First-principles data

r2SCAN run on NbSn in #62 finished: V/N = 21.6 Å^3/atom
r2SCAN run on CaLaGe3 in #63 finished: shear modulus = 27 GPa, Young's modulus = 70 GPa
r2SCAN run on Y2Ni15Cu2 in R-3m finished: calculated density = 8.40 g/cm^3, decomposition energy (negative if stable) = 17 meV/atom, cohesive energy of the solid = 4.68 eV per atom, electronic density of states at the Fermi level N(E_F) = 1.05 per eV per atom
HSE06 run on MgCdO2 in #166 finished: calculated smallest direct gap = 3.42 eV, calculated E_g^SOC = 2.93 eV
r²SCAN+rVV10 run on Y4HgSe2 in #63 finished: shear modulus = 32 GPa, Young's modulus = 85 GPa
r2SCAN run on TlCu3S3 in #223, (111) facet finished: work function Φ = 5.23 eV
r²SCAN with the RPA's correction run on D022 NbPd3 in #139 finished: mean formation energy of a set of vacancies (RPA-corrected) = 2.00 eV
the study of doping limits (r²SCAN, against HSE06's band edges) run on Sr(OH)2 in #62 finished: n-type doping limit below the CBM = 1.56 eV, E_pin(p-type) − E_VBM = 1.65 eV
r2SCAN run on Ga3SiCN3 in #31 finished: calculated density = 5.47 g/cm^3, decomposition energy (negative if stable) = 70 meV/atom, cohesive energy of the solid = 4.97 eV per atom
r²SCAN+rVV10 run on Sc5Sb4Se in I4/m finished: calculated density = 5.44 g/cm^3, decomposition energy (negative if stable) = 5 meV/atom, cohesive energy of the solid = 4.77 eV per atom, electronic density of states at the Fermi level N(E_F) = 0.25 per eV per atom
r2SCAN run on Nb2NiSi2 in Immm finished: B_0 = 216 GPa
r2SCAN run on Ac2HgS4 in #122 finished: calculated density = 5.91 g/cm^3, decomposition energy (negative if stable) = 81 meV/atom, cohesive energy of the solid = 4.56 eV per atom
PBEsol run on HfTa2N in #129, (001) facet finished: surface energy per unit area = 2.11 J m-2
r2SCAN run on antifluorite Mg2Ge in Fm-3m finished: Debye sound velocity = 4.38 km s⁻¹, maximum speed of sound in any direction = 6.31 km s⁻¹, slowest speed of sound in any crystal direction = 3.94 km s⁻¹, polycrystalline acoustic impedance = 19.5 MRayl, minimum lattice thermal conductivity at room temperature (Cahill model) = 0.90 W/(m K)
r2SCAN run on orthorhombic La2CoO4 finished: ΔE_f = -2.94 eV per atom
r2SCAN run on Ni5B2 in C2/c, interstitial Zn finished: net spin moment change of the simulation cell after inserting one zinc atom = 0.00 μB
r2SCAN run on hcp Ag in #194 finished: ΔE_f = 0.00 eV per atom
r2SCAN run on CaLaIn in P63/mmc, (0001) surface finished: surface energy per unit area = 0.85 J m-2
an optimally tuned hybrid (PBE-based, with a spin-orbit correction) run on Al4SnBi2Te in #121 finished: calculated E_g^dir − E_g (optimally tuned hybrid) = 0.00 eV
r2SCAN run on CdMn7O12 in #204, v_O[0] finished: vacancy-induced change in total magnetic moment = 2 μB
r²SCAN+rVV10 run on tetragonal Zn3P2 finished: net spin moment = 0.00 Bohr magnetons per atom
r²SCAN+rVV10 run on α-Cs3Sb2Cl9 in #164 finished: V/N = 32.1 Å^3/atom [experimental value: Cs3Sb2Cl9 (P321): volume = 33.68 Å³/atom (diffraction)]
r2SCAN run on MoSi2-type Zr2Pd in #139 finished: ΔE_f = -0.49 eV per atom
r²SCAN+rVV10 run on weberite-type La3TaO7 finished: net spin moment = 0.00 Bohr magnetons per atom
r2SCAN run on ThNiCu in #51, v_Ni[0], Ni-rich finished: formation energy = 1.15 eV
r²SCAN, harmonic run on C16 Zr2Ni in #140 finished: r2SCAN wavenumber of the lowest Γ-point optical phonon (negative when imaginary) = 123 cm⁻¹, largest vibrational wavenumber at the Brillouin-zone centre (r2SCAN, LO shift omitted) = 207 cm⁻¹, lowest cell-doubling phonon frequency (r2SCAN, negative if imaginary) = 52 cm⁻¹, largest imaginary phonon frequency (r2SCAN, given as negative, 0 if none) = 0 cm⁻¹, maximum phonon wavenumber at the r2SCAN level = 207 cm⁻¹, mean vibrational frequency from the r²SCAN functional = 143 cm⁻¹
r²SCAN+rVV10 run on ScOI in #12 finished: ΔE_f = -2.84 eV per atom
r2SCAN run on MnTaO4 in #2 finished: net spin moment = 0.00 Bohr magnetons per atom
r²SCAN+rVV10 run on β-LiGaO2 finished: m*_DOS,e = 0.41 m_e, valence-band DOS effective mass = 2.38 m_e, minimum energy separation to the next conduction band for states near the CBM = 3.17 eV, effective electron mass m_n* in the direction of lowest mass = 0.41 m_e, largest principal value of the conduction-band effective mass tensor = 0.44 m_e, magnitude of the exchange splitting of the conduction band edge = 0.00 eV
r2SCAN run on W7Mo in #123 finished: area-averaged γ of the equilibrium crystal shape (ECS) = 3.59 J m-2, surface area fraction of the dominant form on the equilibrium crystal shape = 33.2 %, ECS flatness = 1, elongation of the Wulff polyhedron = 1.01, sphericity Ψ of the equilibrium particle shape = 0.96, 5 nm particle formation energy = 0.443 eV per atom
r²SCANh run on Zn12Mo11TeO48 in #5 finished: calculated bandgap = 3.47 eV
r2SCAN run on FeRu in #221 finished: maximum local moment m_max = 3.18 μB, magnetization = 0.00 T, abs(P(E_F)) = 0.00 %, energy change from FM to the most stable non-FM ordering = -59 meV per magnetic atom